Computed values

| crystal | space group | case | method | remark | result | experiment |
|---|---|---|---|---|---|---|
| ScGa3O6 | R3 | - | WC | doubtful: it includes the strain energy of another functional's geometry | mixing enthalpy with respect to R-3c Sc2O3 and R-3c Ga2O3 22.22 meV/atom | - |
| disodium molybdate | I41/amd | tungsten-for-molybdenum substitution, 1/4 substitution | r²SCAN | doubtful | substitution energy E_sub -0.5 eV | - |
| R8 elemental silicon | - | (10-11) slab, hydrogen-terminated film, 5.8 Å thick | GGA-PBEsol | - | valence band maximum below the vacuum level 4.7 eV | - |
| B2NP | R3m | neutral nitrogen-site vacancy, 28 atoms/cell | DFT-LDA | - | avg. 1NN radial relaxation around the defect (+ outward, − inward) -0.376 Å; maximum host-atom displacement 1.671 Å | - |
| orthorhombic calcium dichloride | Pnnm | (010) slab, 9.7 Å slab | HSE06@PBE | - | calculated band-gap energy 6.7 eV | bulk CaCl2 (Pnnm): band gap = 10.5 eV (single crystal, XPS and quantum yield) |
| WMo3Se5Te3 | P3m1 | neutral Se-on-Te antisite (site 1 of 3), 36-atom cell, from the pure elements | rev-vdW-DF2 | - | energy of formation -0.8 eV | - |
| ilmenite-type MnNiO3 | R-3 | Co substituting for Ni, 1 in 8 | GGA-PBEsol | - | a-axis length 4.839 Å; cell parameter along the c axis 13.37 Å; ⟨d⟩ from the doped site to its 6 NNs 2.005 Å; relative variation of the volume per atom 0.168 % | - |
| BiSbTe3 | - | 2D sheet | PBE+rVV10L | - | EA 4.3 eV | - |
| Cd4Se2STe | Pmm2 | - | GGA-PBE | doubtful | directionally averaged hole effective mass (harmonic mean) 0.141 m_0 | - |
| Ga2SeS | P-3m1 | 2D sheet, 2L | PBE+D3(BJ) | - | EA 3.8 eV | - |
| BaSrPI | R3m | (11-20) slab, 6.9 Å slab | DFT-LDA | - | valence band maximum below the vacuum level 3.3 eV | - |
| SiC7 | P-42m | neutral silicon-site vacancy, +0.8% biaxial strain in the (001) plane, 32-atom supercell | GGA-PBE | - | avg. 1NN radial relaxation around the defect (+ outward, − inward) -0.028 Å; maximum host-atom displacement 0.059 Å | - |
| In2Sb2Se3Te3 | Cm | 2D sheet, number of layers: 1 | DFT-LDA | doubtful | work function Φ 5.5 eV | - |
| diopside (CaMgSi2O6) | C2/c | - | DFT-LDA | - | electron band mass 0.45 m_0 | - |
| BiSbSeTe2 | P21/m | sheet, 3 layers | HSE06@PBE | - | EA 4.4 eV | - |
| SrBaH4 | P4/mmm | neutral strontium-on-barium antisite defect, relative to the pure elements, supercell of 24 atoms | PBE+D3 | - | energy of formation -0.1 eV | - |
| B4N3As | P3m1 | C substituting for N (site 2 of 3), 8.33% C | r²SCAN | - | near-Fermi-level density of states (DOS, window half-width ≈ 0.4 eV) 0.032 states/eV per atom | - |
| TaNbC | P3m1 | neutral Nb-on-Ta antisite, 27-atom cell, from the pure elements | GGA-PBEsol | doubtful: it includes the strain energy of another functional's geometry | energy of formation 0.1 eV | - |
| L12 Ag3In | - | - | PET-MAD-S 1.6 (machine-learned potential) | - | cell volume per atom 18 Å³/atom | volume = 17.79 Å³/atom (diffraction) |
| VOCl | Pmmn | sheet, 1 layer | PBE+D3(BJ) | - | cleaving energy 0.3 J/m² | - |
| MoSi2-type Au2Al | - | - | GGA-PBEsol | - | E_f -0.4 eV per atom | Au2Al (phase not stated): formation enthalpy = -0.361 eV/atom (298 K) |
| HfZrTi2Ge4Si4 | C2 | - | GGA-PBEsol | - | calculated band-gap energy 0.0 eV | - |
| Sc3Y2N5 | I4/mmm | (110) slab, 9.4 Å slab | GGA-PBE | - | EA 3.1 eV | - |
| LiFeAs | P4/nmm | (100) surface, 5.7 Å film | r²SCAN | doubtful | work function Φ 4.2 eV | - |
| PdNiSi2 | P21/m | neutral nickel-on-silicon antisite defect (6-fold site), 32 atoms/cell | GGA-PBE | - | near-Fermi-level density of states (DOS, window half-width ≈ 0.4 eV) 0.391 states/eV per atom | - |
| TiPdSi2 | Pmn21 | (100) slab, 7.8 Å slab | r2SCAN+rVV10 | - | work function Φ 4.5 eV | - |
| Zn6Te5Se | P-4m2 | - | DFT-LDA | - | directionally averaged hole effective mass (harmonic mean) 0.187 m_0 | - |
| VPt3Se8 | P-3m1 | 2D sheet, 2L | PBE+D3(BJ) | - | calculated band-gap energy 0.0 eV | - |
| scheelite strontium tungsten oxide | I41/a | (001) slab, 11.8 Å slab | HSE06@PBE | - | EA 2.1 eV | - |
| gallium monoarsenide | I-4m2 | cadmium-for-gallium substitution, (001)-oriented, in-plane biaxial strain of -3%, 1 of 16 sites doped | SevenNet-l3i5 (machine-learned potential) | - | substitution energy E_sub 0.7 eV | - |
| Na2PtH6 | Fm-3m | (110) slab, 10.2 Å slab | PBE0@PBE | - | valence band maximum below the vacuum level 7.3 eV | - |
| A-type lutetium(III) oxide | P-3m1 | (0001) slab, 5.8 Å slab | PBE+D3(BJ) | - | calculated minimum vertical band gap 3.668 eV | bulk Lu2O3 (Ia-3): band gap = 5.5 eV (optical edge) |